Simulation summary

We ran r2SCAN meta-GGA on Ba4HgPb2 (space group R-3m) and found that its V/N is 44 Å3/atom.

When tetragonal Zn3N2 (space group I4/mmm, no. 139) is calculated with RPA@PBEsol (remark: doubtful: it includes the strain energy of another functional's geometry), the E_f is 0.2 eV/atom. In the lab, Zn3N2 (cubic D5_3 type, Ia-3) shows a formation enthalpy of -22.2 kJ/mol (298 K).

When orthorhombic Cd4S3Se (space group Pmc2_1, no. 26) is calculated with DFT (PBEsol), the calculated band gap is 0.9 eV.

We ran MACE-MPA-0 (machine-learned potential) on tetragonal SrPdMnGe2 (space group I-4m2, no. 119) and found that its E_f is -0.5 eV/atom.

We ran DFT (PBEsol) on cubic TlHgF3 (space group Pm-3m, no. 221) (remark: doubtful: two programs disagree under PBEsol) and found that its wavenumber of the lowest-lying optical phonon at the Brillouin zone centre (negative if imaginary) is -82.29 cm-1.

When trigonal Nb3TeBr7 (space group P3m1, no. 156) is calculated with rev-vdW-DF2 (remark: doubtful), the me* is 1.76 m₀.

We ran SevenNet-0 (machine-learned potential) on Y3Pd2Al (space group P4/mmm) and found that its C44 is 18.73 GPa, its Poisson's ratio (Hill) is 0.390, its speed of sound (longitudinal, polycrystalline) is 4.025 km/s, its shear sound speed (polycrystalline) is 1.712 km/s and its ΘD (elastic) is 204.2 K.

When Hf3Co6B3Si2Ge (space group Fmm2) is calculated with HISS, the average DOS within approximately ±0.4 eV of the Fermi level is 0.223 states/eV per atom.

When rhombohedral BaCO3 (space group R32, no. 155) is calculated with CHGNet 0.3.0 (machine-learned potential), the V/N is 18 Å3/atom. As measured, BaCO3 (Pnma) has a volume of 15.22 Å³/atom (diffraction).

We ran DFT (PBEsol) on HfRhGa (space group P-62m) and found that its calculated band gap is 0.0 eV.

We ran DFT (PBEsol) on tetragonal Na2SiSTe2 (space group I4mm, no. 107) and found that its ρ is 3.648 g/cm^3, its average distance from each atom to its closest neighbor is 2.657 Å, its lattice constant a is 3.766 Å, its length of lattice vector c is 23.20 Å and its average distance from the Na site to its first coordination shell is 3.050 Å.

When orthorhombic In5AuSb6 (space group C222, no. 21) is calculated with DFT (PBEsol), the average DOS within approximately ±0.4 eV of the Fermi level is 0.378 states/eV per atom.

We ran DFT (PBEsol) on monoclinic CdMnSe2 (space group Cm, no. 8) (-0.8% biaxial strain in the (001) plane) and found that its me* is 0.16 m₀.

We ran HSE06 hybrid DFT on trigonal CaYLi2In2 (space group P-3m1, no. 164) and found that its calculated band gap is 0.0 eV.

We ran HSE06 hybrid DFT on hexagonal Ta3Ru3GeSi2 (space group P-62m, no. 189) (on the lattice of Hf3Ru3GeSi2) and found that its average DOS within approximately ±0.2 eV of the Fermi level is 0.548 states/eV per atom.

We ran r2SCAN+D3(BJ) on C5H12N2S (space group P21/c) (at 2 GPa) (remark: doubtful: two programs disagree under rVV10) and found that its lattice constant a is 8.658 Å and its relative change in volume ΔV/V0 is -11.63 %.